Calculated properties

When rhombohedral Mg4ZnS5 in #160 is calculated with DFT (PBEsol), the mean atomic volume is 21.8 A^3/atom.
We ran hybrid DFT (HSE06) on tetragonal Ca2ZrO2Se2 in #139 and found that its mean atomic volume is 19.1 A^3/atom.
When orthorhombic Ta2W3Sn in #65 is calculated with SG4, the mean atomic volume is 17.0 A^3/atom.
When tetragonal BaSr2Ca3 in #123 is calculated with DFT (r2SCAN), the mean atomic volume is 51.1 A^3/atom.
We ran MACE-MPA-0 (machine-learned potential) on CaIn2GeO6 in R-3 and found that its mean atomic volume is 13.9 A^3/atom.
We ran DFT (PBEsol) on orthorhombic NaTaF3 in #74 (remark: doubtful: the cells may be in different spin or electronic states, so their differences needn't come from the stated change) and found that its mean atomic volume is 12.2 A^3/atom.
When monoclinic Ge4SeTe3 in #6 (-1.6% uniaxial strain along [100]) is calculated with DFT-LDA, the mean atomic volume is 24.3 A^3/atom.
When tetragonal NpNi2Si2 in #139 is calculated with SevenNet-l3i5 (machine-learned potential) (remark: not the ground state), the mean atomic volume is 14.7 A^3/atom.
We ran DFT (PBEsol) on Sn3Pb3S2Te4 in Pm (-0.5% uniaxial strain along [100]) and found that its mean atomic volume is 29.7 A^3/atom.
We ran PBE0 on tetragonal CdHg3Te4 in #121 and found that its mean atomic volume is 35.2 A^3/atom.
We ran PET-MAD-S 1.6 (machine-learned potential) on hexagonal Hf2CAs in #194 and found that its mean atomic volume is 15.7 A^3/atom.
We ran DFT (r2SCAN) on orthorhombic Ag2SnSe2Te in #36 (at 0.5 GPa) and found that its mean atomic volume is 29.4 A^3/atom.
When Cs2UO2Cl4 in C2/m (+4.5% biaxial strain in the (010) plane) is calculated with PET-OMat-S+D3(BJ) (machine-learned potential), the mean atomic volume is 31.0 A^3/atom. Experimentally, unstrained Cs2UO2Cl4 (C2/m) has a volume of 28.39 Å³/atom (20 K, diffraction).
We ran DFT (r2SCAN) on Mg3Zn2CdS3Se3 in Cm and found that its mean atomic volume is 23.6 A^3/atom.
We ran r2SCAN+D3(BJ) on Bi2Se3S in Cm and found that its mean atomic volume is 26.9 A^3/atom.
When D019 Fe3Ge in #194 (-1.2% biaxial strain in the (0001) plane) is calculated with DFT (PBEsol), the mean atomic volume is 11.3 A^3/atom. Experiment gives unstrained Fe3Ge (P63/mmc) a volume of 12.21 Å³/atom (diffraction).